Calculated properties

| formula | symmetry | system | theory | result | lab value |
|---|---|---|---|---|---|
| Ta3Ru2Ti | P4/mmm | - | r²SCAN | formation energy per atom -0.32 eV atom⁻¹ | - |
| rhombohedral Al4C3 | R-3m | at 4 GPa | r²SCAN | mean atomic volume 11.2 Å³ per atom | Al4C3 (R-3m) at ambient pressure: volume = 11.42 Å³/atom (diffraction) |
| TiMo | Pm-3m | - | GGA-PBE | electronic DOS in a window of about ±0.2 eV centered on the Fermi energy 1.776 states/eV per atom; mean Fermi speed 4.092 10⁵ m/s | - |
| Pd | - | at 2 GPa | r²SCAN | λe-ph 0.383; electron mean free path at 300 K 8.064 nm | - |